First-principles data

GGA-PBEsol gives Cs₃Au₂I (cesium gold iodide) (#123) a C13 of 9.14 GPa, a C33 of 21.59 GPa, a C44 of 8.84 GPa, a ν (Hill average) of 0.252, a speed of sound (longitudinal, polycrystalline) of 1.965 km s⁻¹ and a vt (polycrystal) of 1.131 km s⁻¹. HSE predicts that ScPdCuNi₃ intermetallic (#160) has a computed band-gap energy of 0.00 eV. r2SCAN0 gives PbSnO₃ (lead tin oxide) (#148) a computed minimum direct band gap of 5.327 eV. When PbSnO3 (Fd-3m) is measured, the band gap is 2.8 eV (powder, UV-vis diffuse reflectance). PBEsol+SOC predicts that RuFrCl₂F₄ (#2) (remark: not the ground state) has a total magnetic moment per atom of 0.37 μB per atom. r2SCAN+rVV10 predicts that Zr2Pt2AlSb (I-42d) has an E_form of -1.15 eV/atom. GW (G0W0 from r2SCAN) gives Al₃InP₂As₂ (#25) (constrained to the GaAl₃P₂As₂ lattice) a computed minimum direct band gap of 2.039 eV. GGA-PBEsol gives Mg₆SO₃Se₂ (#1) (remark: without LO-TO splitting) a highest phonon wavenumber at q = 0 (without LO–TO splitting) of 546 cm⁻¹. LDA gives Al4C2SSe (I-4) (+5.4% shear strain between [100] and [001]) a computed minimum direct band gap of 1.217 eV. SCAN predicts that BaCa₃Al₈ intermetallic (#156) has a N(E) within ~0.4 eV of EF of 0.444 states/eV per atom. GGA-PBEsol gives Ca₃LaFe₄C₄ (calcium lanthanum iron carbide) (#107) a volume per atom of 15.9 Å³ per atom. GGA-PBEsol predicts that NbVO5 (Ama2) (remark: without LO-TO splitting) has a highest phonon wavenumber at q = 0 (without LO–TO splitting) of 1037 cm⁻¹. r²SCAN predicts that Rh₂CuSi (rhodium copper silicide) (#225) has an electrical resistivity at 300 K of 5.5 micro-ohm cm.